* Br₂Cl₄Cs₂Hf in C2/m, ε_biax = +1% in the (100) plane: GGA-PBEsol volume 32 Å³ per atom
* As₂In₄NP in Cm, uniaxially strained by +1% along [001]: HISS+SOC volume 24 Å³ per atom
* Pb6SnSe7 in R-3m: GFN1-xTB (tight binding) volume 25 Å³ per atom
* CaGeN in P4/nmm, uniaxially strained by +2% along [001]: GGA-PBEsol volume 16 Å³ per atom
* ordered Cs₁.₅Rb₀.₅S in P4̄m2, external pressure of 0.5 GPa: PET-OMat-S (machine-learned potential) volume 43 Å³ per atom
* As₂Ni₂Sr in I4/mmm, ε_biax = -1.5% in the (100) plane: optB88-vdW volume 18 Å³ per atom
* PtPb in P63/mmc: MS-B86bl volume 22 Å³ per atom [expt.: volume = 21.49 Å³/atom (diffraction)]
* Cu₂Se₃Zr in C2/m: r2SCAN meta-GGA volume 21 Å³ per atom